| compound | space group | case | method | result | lab value |
|---|---|---|---|---|---|
| YNi2Al | P4/mmm | with the lattice vectors of ScNi2Al | r2SCAN | basal-plane ρλ 8.984 10⁻¹⁶ Ω m²; c-axis resistivity–mean free path product 7.325 10⁻¹⁶ Ω m² | - |
| wurtzite SiGe | P63mc | at 4 GPa | r2SCAN | lowest zone-center optical phonon frequency (negative if imaginary) 72.23 cm-1 | - |
| Zr2Te | P-3m1 | - | vdW-DF-cx | mean atomic volume 24.2 A^3/atom | - |
| NaCoF6 | R-3 | with the lattice vectors of NaIrF6 | r2SCAN | net magnetization 0.25 Bohr magnetons per atom | - |
| BaSrSi | F-43m | - | PBEsol | ΔE_f -0.32 eV per atom | - |
| Bi2Te2O7 | C2/m | +2% [100] uniaxial strain | PET-MAD-S 1.6+D3(BJ) (machine-learned potential) | strain-induced change in total energy 2.316 meV atom⁻¹; uniaxial stress (+ tensile, − compressive) 2.321 GPa | - |
| TiMoS2Te2 | P-6m2 | - | r²SCAN+rVV10+SOC | net magnetization 0.01 Bohr magnetons per atom | - |
| 3C-aluminium nitride | - | -0.5% [111] uniaxial strain | MACE-MPA-0 (machine-learned potential) | mean atomic volume 10.7 A^3/atom | unstrained AlN (P63mc): volume = 10.43 Å³/atom (diffraction) |